| Formula | Symmetry | Case | Method | Remark | Result | observed |
|---|---|---|---|---|---|---|
| PbBi2S2Te2 | R-3m | - | LDA | doubtful: the gap is so narrow that the bands may be crossed or inverted | theoretical lowest direct band-gap energy E_dir 0.114 eV | - |
| Pb₂S₆SnTi | Amm2 | - | GGA-PBE | - | theoretical energy gap 1.07 eV | - |
| AuIrLi | Imma | under uniaxial strain of -1.2% in the [100] direction | BLYP | - | electronic DOS in a window of about ±0.2 eV centered on the Fermi energy 0.375 states/eV per atom | - |
| CdMg₂SeTe₂ | P3m1 | - | GGA-PBEsol | - | density 4.399 g/cm3; mean distance to the closest neighbouring atom 2.687 angstrom; a-axis lattice constant 4.456 angstrom; unit-cell parameter c 10.87 angstrom; mean distance d_avg of the 4 nearest atoms from the Mg site 2.701 angstrom | - |
| Pb3Si3N8 | R3 | on the lattice of Ge3Si3N8 | GGA-PBEsol | - | theoretical lowest direct band-gap energy E_dir 1.475 eV | - |
| ZnSiN2 | R3m | +1% biaxial strain in the (0001) plane | GGA-PBE | - | strain energy per atom 2.446 meV per atom; mean in-plane stress σ∥ (positive = tensile) 3.727 GPa | - |
| aluminum nitride | - | biaxially strained by +0.8% in the (101̄0) plane | GGA-PBEsol | - | lowest Γ-point phonon frequency excluding acoustic modes (imaginary reported as negative) 232.7 cm-1; average high-frequency dielectric constant 4.588 | unstrained AlN (P63mc): electronic permittivity 4.6 |
| MoTaW | Fmm2 | biaxially strained by +1.6% in the (001) plane | LDA | - | cell volume per atom 16.1 Å3/atom | - |
| cubic perovskite lanthanum aluminate | - | - | HSE | - | theoretical lowest direct band-gap energy E_dir 5.024 eV | LaAlO3 (R-3c): band gap 5.6 eV (single crystal, optical measurement) |
| CN₇Nb₈ | P3̄m1 | under +3% shear between [11̄00] and [0001] | WC | - | theoretical energy gap 0.00 eV | - |
| Cu₂GaO₄Sc | P3̄m1 | - | r²SCAN | - | E_form -2.02 eV atom⁻¹ | - |
| S₃Se₃Sn₂Ti | P3m1 | - | LDA | - | electronic DOS in a window of about ±0.2 eV centered on the Fermi energy 0.103 states/eV per atom | - |
| Nb₃O₈W | P2/m | biaxially strained by +2% in the (001) plane | PW91 | - | electronic DOS in a window of about ±0.4 eV centered on the Fermi energy 0.475 states/eV per atom | - |
| TaIrAl2 | I-4m2 | - | GGA-PBEsol | - | D(EF) 0.566 states/eV per atom; average vF 3.500 10⁵ m/s | - |
| BaO₆SnSrZr | F4̄3m | - | HSE06@PBE | - | theoretical energy gap 6.12 eV | - |
| 21R-silicon carbide | R3m | biaxially strained by -2% in the (0001) plane | RPBE | - | electron effective mass m* 0.51 m₀ | unstrained SiC (alpha, wurtzite, P63mc): electron mass 0.6 m_e (300 K) |